rVV10 run on Cd2Sn2Se3Te (space group Amm2) finished: volume = 28.2 Å³ per atom
SevenNet-l3i5 (machine-learned potential) run on cesium thulium sulfide CsTmS2 (space group R-3m) finished: volume = 28.7 Å³ per atom
DFT (r2SCAN) run on Fe6C3N2 (space group R-3m), at 6 GPa finished: volume = 8.8 Å³ per atom
MACE-MPA-0 (machine-learned potential) run on cesium magnesium phosphide CsMgP (space group P4/nmm) finished: volume = 30.0 Å³ per atom
PET-MAD-S 1.6 (machine-learned potential) run on calcium arsenide CaAs (space group P6_3/mmc), initial structure: wurtzite finished: volume = 33.1 Å³ per atom; vs observed: CaAs (P-62m): volume 26.39 Å³/atom (diffraction)
hybrid DFT (HSE06) run on magnesium cadmium beryllium selenide MgCdBe2Se4 (space group P3m1) finished: volume = 22.0 Å³ per atom
N12 run on Cd3SbBr3 (space group Pm-3m), under biaxial strain of -3.6% in the (111) plane finished: volume = 27.3 Å³ per atom
PET-MAD-S 1.6 (machine-learned potential) run on In3Ga3PSb5 (space group Pm), uniaxial strain ∥ [001]: +1.6% finished: volume = 30.6 Å³ per atom
DFT (r2SCAN) run on SrPb2SnTe3S (space group Pm) finished: volume = 33.7 Å³ per atom
DFT (LDA) run on cobalt iodide CoI3 (space group C2/m) finished: volume = 28.3 Å³ per atom
DFT (r2SCAN) run on GeSnO4 (space group C2), at 5 GPa finished: volume = 13.8 Å³ per atom
rSCAN run on HP3-SiS2, at 1.5 GPa finished: volume = 21.2 Å³ per atom; vs observed: SiS2 (I-42d) at ambient pressure: volume 21.34 Å³/atom (diffraction)
MACE-MPA-0 (machine-learned potential) run on nickel cobalt gallium oxide Ni2CoGaO6 (space group R3), under biaxial strain of +1% in the (0001) plane finished: volume = 9.7 Å³ per atom
MACE-MPA-0 (machine-learned potential) run on RuCo2IrRh2Al6 (space group Pmm2), Pmm2 order with 17% unlike pairs finished: volume = 12.9 Å³ per atom
DFT-PBEsol run on Ti2RuNi2Pt5 (space group P4/mmm) finished: volume = 13.9 Å³ per atom
OFR2 run on B2 IrAl, uniaxial strain ∥ [001]: -0.75% finished: volume = 13.3 Å³ per atom
DFT-PBEsol run on RbMg4PAs2 (space group P4/mmm) finished: volume = 24.9 Å³ per atom
OFR2 run on FeB-type ZrGe, at 8 GPa finished: volume = 17.5 Å³ per atom
DFT (r2SCAN) run on rock-salt InAs (space group Fm-3m), at 4 GPa finished: volume = 21.9 Å³ per atom; vs observed: InAs (F-43m) at ambient pressure: volume 27.79 Å³/atom (diffraction)
PET-MAD-S 1.6 (machine-learned potential) run on strontium lutetium indium telluride Sr2LuInTe4 (space group P2/m), at 1 GPa finished: volume = 33.5 Å³ per atom
vdW-DF2 run on cesium thallium mercury antimonide CsTlHg2Sb2 (space group P-3m1) finished: volume = 41.6 Å³ per atom
EAM (force field) run on purple plague (AuAl2), uniaxial strain ∥ [110]: -1% finished: volume = 20.0 Å³ per atom; vs observed: unstrained AuAl2 (Fm-3m): volume 18.00 Å³/atom (diffraction)
hybrid DFT (HSE06) run on atokite (Pd3Sn), under biaxial strain of -2% in the (001) plane finished: volume = 15.7 Å³ per atom; vs observed: unstrained Pd3Sn (Pm-3m): volume 15.61 Å³/atom (diffraction)
DFT-PBEsol run on HfVSi (space group P-62m) finished: volume = 15.6 Å³ per atom
DFT (r2SCAN) run on barium copper arsenide BaCuAs (space group I4_1md) finished: volume = 24.9 Å³ per atom
PET-OMat-S (machine-learned potential) run on Ni2CuIn (space group Pmmn) finished: volume = 13.3 Å³ per atom
CHGNet 0.3.0 (machine-learned potential) run on CuMoFe2Pt4 (space group P4/mmm), +1.5% biaxial strain in the (001) plane finished: volume = 14.4 Å³ per atom
DFT-PBEsol run on Sr2CoPd3Zn4 (space group P-4m2) finished: volume = 18.7 Å³ per atom
PET-OMAD-S (machine-learned potential) run on Al4N2AsSb (space group Pmm2) (remark: doubtful: it relaxed to a cell whose proportions differ from the given one's by over 8%) finished: volume = 16.6 Å³ per atom
DFT-PBEsol run on beta-Bi2O3, under biaxial strain of -0.5% in the (001) plane finished: volume = 16.6 Å³ per atom; vs observed: unstrained Bi2O3 (P-421c): volume 16.91 Å³/atom (diffraction)
DFT-PBEsol run on Sn2Ge13Si (space group P3m1) finished: volume = 24.0 Å³ per atom
DFT (r2SCAN) run on Co2CuSn (space group Fm-3m) finished: volume = 12.7 Å³ per atom